| compound | symmetry | system | functional | remark | result | measured |
|---|---|---|---|---|---|---|
| TiSSe | - | nanosheet, +2.4% in-plane uniaxial strain perpendicular to the shortest lattice vector | LDA | - | N(E) within ~0.2 eV of E_F 0.256 states/eV per atom | - |
| Cu-Sn-Pb compound Cu6SnPb | Pmm2 | - | PBE | - | N(E) within ~0.2 eV of E_F 0.271 states/eV per atom | - |
| ordered BaZr0.5Ti0.5Se3 | P-3m1 | - | PBE | - | N(E) within ~0.2 eV of E_F 0.301 states/eV per atom | - |
| HfZr3 | P63/mmc | -1.6% biaxial strain in the (0001) plane | BLYP | - | N(E) within ~0.2 eV of E_F 0.997 states/eV per atom | - |
| Pd-Pt-Ni compound PdPtNi2 | Cmmm | - | LDA | - | N(E) within ~0.2 eV of E_F 1.661 states/eV per atom; ⟨v_F⟩ 2.525 10⁵ m/s; spin polarisation in the vicinity of the Fermi level -58.97 %; maximum spin magnetic moment on a single atom 0.703 Bohr magnetons | - |
| strontium aluminum lead oxide (SrAl2PbO6) | P4/mmm | - | revTPSS | - | N(E) within ~0.2 eV of E_F 0.564 states/eV per atom | - |
| Ni-Co-Al compound Ni2CoAl | P3m1 | under 2.5 GPa | BLYP | - | N(E) within ~0.2 eV of E_F 1.099 states/eV per atom; ⟨v_F⟩ 2.259 10⁵ m/s; spin polarisation in the vicinity of the Fermi level -43.02 %; maximum spin magnetic moment on a single atom 1.132 Bohr magnetons | - |
| BaHfFe2Si2 | P4mm | -1.6% biaxial strain in the (100) plane | r2SCAN+rVV10 | - | N(E) within ~0.2 eV of E_F 0.662 states/eV per atom | - |
| ordered Cs0.5K0.5Fe2As2 | Cmmm | [100] axis strained by -2.25%, remaining dimensions unchanged | PBEsol | - | N(E) within ~0.2 eV of E_F 0.826 states/eV per atom; spin polarisation in the vicinity of the Fermi level -62.62 %; maximum spin magnetic moment on a single atom 0.880 Bohr magnetons | - |
| niobium platinum telluride (NbPtTe4) | P2/m | - | LDA | - | N(E) within ~0.2 eV of E_F 0.651 states/eV per atom | - |
| B2 AlRu | Pm-3m | - | SCAN | - | N(E) within ~0.2 eV of E_F 0.751 states/eV per atom; ⟨v_F⟩ 5.894 10⁵ m/s | - |
| Fe2PF | R-3m | - | PBEsol | doubtful: the cell's symmetry or starting geometry may have kept it from a lower structure | N(E) within ~0.2 eV of E_F 0.989 states/eV per atom; ⟨v_F⟩ 1.536 10⁵ m/s; spin polarisation in the vicinity of the Fermi level -53.47 %; maximum spin magnetic moment on a single atom 1.308 Bohr magnetons | - |
| Co2Ni2SiGe3 | Pm | - | PBE | - | N(E) within ~0.2 eV of E_F 0.398 states/eV per atom | - |
| cobalt ruthenium silicide (CoRuSi2) | P4mm | under 9 GPa | PBEsol | - | N(E) within ~0.2 eV of E_F 0.582 states/eV per atom; ⟨v_F⟩ 2.816 10⁵ m/s | - |
| Si2CGe | Pmn21 | - | PBEsol | - | N(E) within ~0.2 eV of E_F 0.132 states/eV per atom | - |
| Pt2Mo-type VNi2 | - | -0.5% (100) biaxial strain | LDA | doubtful: the average over energy may be far from the value at the Fermi level itself, and can even change the other way | N(E) within ~0.2 eV of E_F 0.823 states/eV per atom | - |
| WReS2Se2 | P-6m2 | +0.75% (0001) biaxial strain | optB88-vdW | - | N(E) within ~0.2 eV of E_F 0.509 states/eV per atom; avg. in-plane stress (+ = tension) 1.176 GPa | - |
| Nb-Mo compound Nb3Mo4 | C2/m | - | revPBE | - | N(E) within ~0.2 eV of E_F 0.537 states/eV per atom | - |
| ThCr2Si2-type LaCo2P2 | I4/mmm | +1% (110) biaxial strain | PBE | - | N(E) within ~0.2 eV of E_F 0.836 states/eV per atom | - |
| titanium platinum palladium silicide (TiPtPd2Si4) | Pm | - | r2SCAN | - | N(E) within ~0.2 eV of E_F 0.441 states/eV per atom | - |
| yttrium nickel oxide (Y2NiO4) | I4/mmm | - | PBEsol | - | N(E) within ~0.2 eV of E_F 0.346 states/eV per atom; spin polarisation in the vicinity of the Fermi level -54.30 %; maximum spin magnetic moment on a single atom 0.554 Bohr magnetons | - |
| Ag | Fm-3m | - | revPBE+D3(BJ) | - | N(E) within ~0.2 eV of E_F 0.256 states/eV per atom; ⟨v_F⟩ 14.46 10⁵ m/s; shear modulus (VRH average) 39.43 GPa; Young's modulus (Voigt–Reuss–Hill average) 106.4 GPa; C11 145.1 GPa; C12 103.9 GPa | shear modulus = 28 GPa (single crystal), Young's modulus = 81 GPa, C11 = 124 GPa (single crystal, 300 K), C12 = 90.7 GPa (fcc, single crystal, 298 K) |
| Pt2NI | P-4m2 | - | optB88-vdW | - | N(E) within ~0.2 eV of E_F 0.439 states/eV per atom; ⟨v_F⟩ 2.536 10⁵ m/s | - |
| Y2MoN2O2 | P-6m2 | under 2.5 GPa | r2SCAN | - | N(E) within ~0.2 eV of E_F 0.178 states/eV per atom; spin polarisation in the vicinity of the Fermi level -35.55 %; maximum spin magnetic moment on a single atom 0.638 Bohr magnetons | - |